Within HSE06, TiCu₃ [P6₃/mmc, no. 194] (on the lattice of TiRh3) is found to have a density of states within about 0.2 eV of the Fermi level of 0.700 states/eV per atom.
Within TPSSh, Cd2Cl3Br [Pmm2] is found to have a calculated smallest direct gap of 3.643 eV.
Within PBEsol, Zr₄CN₃ [I4/mmm, no. 139] is found to have a formation energy of -1.72 eV per atom.
TiNb₂CN₂ [I4mm, no. 107] was studied in LDA, where its volume equals 10.3 Å³ per atom.
Cd₂CuZnO₄ [P-42m, no. 111] was studied in LDA+U, where its calculated band gap equals 0.37 eV.
Within HSE06, Cu₃AuAl₄ [P4/mmm, no. 123] is found to have a density of states within about 0.2 eV of the Fermi level of 0.255 states/eV per atom.
CdMoN2 [P63mc] was studied in PET-OMat-S (machine-learned potential), where its formation energy equals -0.11 eV per atom.
Mg₂ScSn [P4/mmm, no. 123] was studied in PBEsol, where its volume equals 21.2 Å³ per atom.
YRh₂NiB [P4/mmm, no. 123] was studied in PBEsol, where its volume equals 13.6 Å³ per atom.
Measurements on TiO2 (Pbcn) find a band gap of 3.18 eV (powder, nanostructure, valence-loss EELS and UV-VIS diffuse reflectance). Within HSE06, TiO2-II [Pbcn] (+3.6% shear strain between [001] and [100]) is found to have a calculated band gap of 4.17 eV.
Si2Te [Cmcm] (at 2 GPa) was studied in optB88-vdW, where its volume equals 25.0 Å³ per atom.
TiZn2Sb [P4/mmm] was studied in HSE06 (remark: without LO-TO splitting), where its highest zone-center phonon frequency equals 219 cm⁻¹.
BaMgCdSb2 [F222] was studied in SCAN (remark: doubtful: it includes the strain energy of another functional's geometry), where its energy of mixing from BaMg2Sb2 and BaCd2Sb2 in the I4/mmm structure equals -16.14 meV/atom.
Within r²SCAN, Be₂ZnCdSe₄ [Pc, no. 7] is found to have a static dielectric constant of 9.0.
Ga₃PAs₂ [Imm2, no. 44] was studied in HISS, where its calculated band gap equals 2.21 eV.
Within WC, Si [Ia-3] (at 2 GPa) is found to have a lowest optical phonon at the zone centre (negative if imaginary) of 144.6 cm⁻¹.
Within rVV10, Cr₃S₂ [I4/mmm, no. 139] is found to have a formation energy of -0.24 eV per atom.
GaAl₃N₃P [Cm, no. 8] was studied in HISS, where its calculated band gap equals 1.24 eV.
Cu₃Sb [I4/mmm, no. 139] (on the lattice of Ni3Sb) was studied in PBEsol, where its resistivity times mean free path, ρλ (in the basal plane) equals 7.292 10⁻¹⁶ Ω m² and its resistivity times mean free path, ρλ (along c) equals 7.385 10⁻¹⁶ Ω m².
chalcopyrite BeSnP₂ was studied in r²SCAN, where its density equals 3.962 g/cm³, its mean distance to the nearest neighbour equals 2.277 Å, its lattice constant a equals 5.408 Å, its lattice constant c equals 10.87 Å and its mean distance from the Be site to its 4 nearest neighbours equals 2.198 Å.
Within r²SCAN, MgPdAgIn [F-43m, no. 216] is found to have a resistivity at 300 K of 6.2 μΩ cm.
SrPbSn₂O₆ [R3, no. 146] was studied in HSE06, where its calculated band gap equals 3.66 eV.
Y₂ZnAl [P4/mmm, no. 123] was studied in r²SCAN (remark: doubtful: two programs disagree under PBEsol), where its electron-phonon coupling constant λ equals 0.322.
Within r²SCAN, CaCu2In [Fm-3m] is found to have a formation energy of -0.14 eV per atom.
Within PBEsol, Cu₂AsTe [P-6m2, no. 187] is found to have a volume of 17.6 Å³ per atom.
Within PBEsol, CuPt₄ [I4/m, no. 87] is found to have a density of states within about 0.4 eV of the Fermi level of 1.103 states/eV per atom.
Within r²SCAN, La₂PdCu [P4/mmm, no. 123] (remark: without LO-TO splitting) is found to have a highest zone-center phonon frequency of 115 cm⁻¹.
Nb₂Pt [I4/mcm, no. 140] (+1.6% biaxial strain in the (001) plane) was studied in r²SCAN, where its lattice constant a equals 6.493 Å, its lattice constant c equals 5.158 Å, its density equals 11.63 g/cm³, its mean distance to the nearest neighbour equals 2.712 Å, its shortest distance from Nb to its first shell of neighbours equals 2.778 Å and its longest distance from Nb to its first shell of neighbours equals 2.822 Å.
Within HISS, YZrIr2Al [F222] is found to have a density of states within about 0.4 eV of the Fermi level of 0.492 states/eV per atom.
Hf₄CuGeC₂ [P-6m2, no. 187] was studied in r2SCAN+SOC (remark: doubtful: the average over energy may be far from the value at the Fermi level itself, and can even change the other way), where its density of states within about 0.2 eV of the Fermi level equals 0.426 states/eV per atom.
Within HISS+SOC, MgZr₂Al [I4/mmm, no. 139] is found to have a density of states within about 0.2 eV of the Fermi level of 0.725 states/eV per atom and a mean Fermi velocity of 4.178 10⁵ m/s.
CaGa₂Se₄ [I422, no. 97] was studied in optB88-vdW, where its formation energy equals -1.05 eV per atom.